First-principles data

C4H4N8O2 (P2_1/c), +1.2% uniaxial strain parallel to [001] / r2SCAN+D3(BJ) / volume per atom 10 Å³/atom [measured: unstrained C4H4N8O2 (P21/c): volume = 10.03 Å³/atom (153 K, diffraction)]
PbGeSi (P-3m1), +1.2% equibiaxial strain in (0001) / r²SCAN / density of states within about 0.2 eV of the Fermi energy 0.470 states/eV per atom / average in-plane normal stress (+ tensile, − compressive) 0.534 GPa